DFT results

* orthorhombic caesium tribromide (#62): r2SCAN formation energy from the elements -1.1 eV/atom [measured: formation enthalpy = -432.6 kJ/mol (298.15 K, National Bureau of Standards evaluation of measurements)]
* HoTl (Pm-3m): r2SCAN formation energy from the elements -0.4 eV/atom
* tetragonal BaNb5O8 (barium niobium oxide) (#83): r2SCAN formation energy from the elements -2.7 eV/atom
* hexagonal ZrNbGa intermetallic (#194): r2SCAN formation energy from the elements -0.5 eV/atom
* KScP2O7 (R3m): r2SCAN formation energy from the elements -2.8 eV/atom
* triclinic Cl4 Ga2 H2 N1 (#1): r2SCAN+D4 formation energy from the elements -1.0 eV/atom
* tetragonal Ag3 Ga1 I2 Te2 (#115): r2SCAN+rVV10 formation energy from the elements -0.3 eV/atom
* tetragonal B2 C1 Ir2 Y1 (#139): r2SCAN formation energy from the elements -0.6 eV/atom